Calculated properties

According to HSE06@PBE, Ga3P2As (Imm2) has a theoretical smallest valence-to-conduction band gap at the same k-point of 1.851 eV.
At the r²SCAN level, ordered Mg₀.₂₅Cd₀.₅Zn₀.₂₅Se (#38) (-1.2% [100] uniaxial strain) shows a theoretical E_gap of 1.57 eV.
According to GGA-PBE, Li₂GeTeO₆ (#146) (in the unit cell of Li₂ZrTeO₆) (remark: doubtful) has a static dielectric constant ε_0 of 25.8.
According to PBE0@PBE, demicheleite-(I) (BiSI) (+3% [010] uniaxial strain) has a theoretical E_gap of 2.93 eV. Experimentally, unstrained BiSI (Pnma) has a band gap of 1.59 eV.
At the GGA-PBEsol level, wurtzite ZnSe (#186) ((0001) in-plane biaxial strain of -0.75%) shows an average volume per atom of 22.2 Å³/atom. When unstrained ZnSe (P63mc) is measured, the volume is 22.39 Å³/atom (diffraction).
According to GGA-PBEsol, In2Ga2AlAs5 (R3m) (+1% uniaxial strain along [11-20], other dimensions held) has a strain-induced change in total energy of 0.780 meV atom⁻¹ and a uniaxial normal stress (compression negative) of 1.085 GPa.
According to GGA-PBEsol, Co₂PdNi₂ (#166) ((0001) in-plane biaxial strain of +2%) has an electronic density of states near the Fermi level (within about 0.2 eV) of 1.305 states/eV per atom, a spin polarization P close to the Fermi level of -74.76 %, a highest spin moment of any atom of 1.790 μ_B, a strain-induced change in total energy of 11.84 meV atom⁻¹ and a mean in-plane stress σ_∥ (positive = tensile) of 8.085 GPa.
At the DFT-LDA level, Na2CdSi (F-43m) shows a bulk modulus B of 43 GPa.
According to GGA-PBE, Pd₂Ge (#62) has an enthalpy of formation of -0.51 eV per atom.
According to GGA-PBE, MoAl2 (I41/amd) (-1% biaxial strain in the (001) plane) has an average volume per atom of 15.1 Å³/atom.
At the GGA-PBEsol level, HfWZr₂Si₄ (#6) shows an electronic density of states near the Fermi level (within about 0.2 eV) of 0.501 states/eV per atom.
According to PET-OMat-S (machine-learned potential), Mn₂Fe₅PtB₄ (#6) has an enthalpy of formation of -0.25 eV per atom.
At the GGA-PBE level, BaPbSn₂O₆ (#123) shows a lowest optical-branch frequency at the BZ center (negative for an imaginary mode) of -81.66 1/cm, an average electronic part of the relative permittivity of 5.513 and an isotropically averaged refractive index n(λ → ∞) of 2.348.
At the rVV10 level, β-MgCl₂ (#164) (+1.5% equibiaxial strain in (0001), other strain components zero) (remark: without LO-TO splitting) shows a maximum zone-center phonon frequency (no LO-TO splitting) of 320 1/cm.
According to GGA-PBE, Li₂HfWO₆ (#146) has a bulk modulus B of 120 GPa.
According to GGA-PBEsol, a sheet of CrPSe₄ (in-plane strain: +3%, biaxial) has a CBM depth below vacuum of 5.22 eV.